DFT results

Ag3Pt2 in #139 / mBEEF / formation enthalpy: 0.06 eV/atom
HfRh in #51 / AM05 (remark: doubtful: it includes the strain energy of another functional's geometry) / formation enthalpy: -0.82 eV/atom; vs lab value: HfRh (phase not stated): formation enthalpy -191.6 kJ/mol (standard enthalpy, calorimetry at 1400 K, high-temperature mixing calorimetry)
Hf2S2Se4W in #8 / DFT (LDA) (remark: doubtful: it includes the strain energy of another functional's geometry) / formation enthalpy: -1.06 eV/atom
HNaTe in #11 / DFT (r2SCAN) / formation enthalpy: -0.49 eV/atom
Y2CN2O2 in P63/mmc / DFT (PBEsol) / formation enthalpy: -2.29 eV/atom
CoGePt3Si3 in #6 / MACE-MPA-0 (machine-learned potential) / formation enthalpy: -0.60 eV/atom
B2FeIrSc in #119 / DFT (PBEsol) / formation enthalpy: -0.63 eV/atom
AlSe2 in #1 / SevenNet-0 (machine-learned potential) (remark: doubtful: it includes the strain energy of another functional's geometry) / formation enthalpy: -0.61 eV/atom
Ag2Cu2Pt3 in #12 / DFT (PBEsol) / formation enthalpy: 0.00 eV/atom
CuInO6Si2 in #146 / hybrid DFT (HSE06) (remark: doubtful: it includes the strain energy of another functional's geometry) / formation enthalpy: -2.09 eV/atom
AlH5Na2 in #123 / RPA@r2SCAN / formation enthalpy: -0.23 eV/atom
LuZn2 in P6/mmm / PET-MAD-S 1.6 (machine-learned potential) / formation enthalpy: -0.39 eV/atom
AlAsHRb in #186 / DFT (PBEsol) / formation enthalpy: -0.44 eV/atom
C10H6In2F4N4 in C2/m / mBEEF (remark: doubtful: it includes the strain energy of another functional's geometry) / formation enthalpy: -0.31 eV/atom
Al4Zr5 in #193 / hybrid DFT (HSE06) / formation enthalpy: -0.48 eV/atom; vs lab value: formation enthalpy -468 kJ/mol, or -0.5389 eV/atom (Knudsen effusion)
CaF6Ge in #163 / SCAN (remark: doubtful: it includes the strain energy of another functional's geometry) / formation enthalpy: -3.29 eV/atom
Al3As3InSb in #25 / DFT (r2SCAN) / formation enthalpy: -0.45 eV/atom
ScHfP2 in P4/mmm / OFR2 / formation enthalpy: -1.50 eV/atom
AsGa5P2Sb2 in #44 / DFT (PBEsol) / formation enthalpy: -0.21 eV/atom
Se6TiW2 in #187 / hybrid DFT (HSE06) (remark: doubtful: it includes the strain energy of another functional's geometry) / formation enthalpy: -0.78 eV/atom
PbSe8Sn5 in #12 / rMS-RPBEl (remark: doubtful: it includes the strain energy of another functional's geometry) / formation enthalpy: -0.28 eV/atom
Ir10NbZr in #12 / SCAN+rVV10 / formation enthalpy: -0.47 eV/atom
PdAg2O in Cmcm / MACE-MPA-0 (machine-learned potential) / formation enthalpy: -0.18 eV/atom
Cu6In2SbSn in #25 / PET-OMat-S (machine-learned potential) / formation enthalpy: 0.08 eV/atom
F8Li6Sr in #148 / LAK (remark: doubtful: it includes the strain energy of another functional's geometry) / formation enthalpy: -3.38 eV/atom
Cu2SeTe3V in #8 / rev-vdW-DF2 / formation enthalpy: -0.18 eV/atom
Ni3Pt4Ru in #139 / BEEF-vdW (remark: doubtful) / formation enthalpy: -0.02 eV/atom
PSe2 in R-3m / DFT (r2SCAN) (remark: doubtful: it includes the strain energy of another functional's geometry) / formation enthalpy: 0.05 eV/atom
As6GaIn6Sb in #160 / DFT (r2SCAN) / formation enthalpy: -0.34 eV/atom
O7Sr3Zr2 in #139 / MACE-MPA-0 (machine-learned potential) / formation enthalpy: -3.28 eV/atom
HfPd4Pt2Zr in #123 / DFT (PBEsol) / formation enthalpy: -0.96 eV/atom
AsF6Mo in #148 / DFT (r2SCAN) / formation enthalpy: -2.29 eV/atom